Calculated properties

| formula | symmetry | theory | remark | result | measured |
|---|---|---|---|---|---|
| SrTiO3 | R3m, No. 160 | rigid-ion Morse (force field) | doubtful | shear modulus (Hill average) 96.39 GPa; Young's modulus (Hill average) 243.0 GPa; elastic constant C11 255.1 GPa; elastic constant C12 125.9 GPa; elastic constant C44 126.1 GPa; Poisson's ratio (Hill average) 0.260 | SrTiO3 (Pm-3m): shear modulus = 116.8 GPa, Young's modulus = 285 GPa, Poisson's ratio = 0.23 |
| Hf2Nb2C3 | C2/m | PET-OMat-S (machine-learned potential) | - | shear modulus (Hill average) 146.8 GPa; Young's modulus (Hill average) 357.3 GPa; Poisson's ratio (Hill average) 0.217; longitudinal speed of sound in a polycrystal 6.330 km/s; transverse speed of sound in a polycrystal 3.807 km/s; elastic Debye temperature 525.8 K | - |
| GaAl3PSb3 | Amm2, No. 38 | DFT-PBEsol | - | shear modulus (Hill average) 32.76 GPa; Young's modulus (Hill average) 83.04 GPa; Poisson's ratio (Hill average) 0.267; Vickers hardness (empirical estimate) 4.947 GPa | - |
| CdSiP2 | I-42d, No. 122 | DFT-PBEsol | - | shear modulus (Hill average) 40.42 GPa; Young's modulus (Hill average) 104.3 GPa; elastic constant C11 123.7 GPa; elastic constant C12 61.17 GPa; elastic constant C13 66.74 GPa; elastic constant C33 109.0 GPa | - |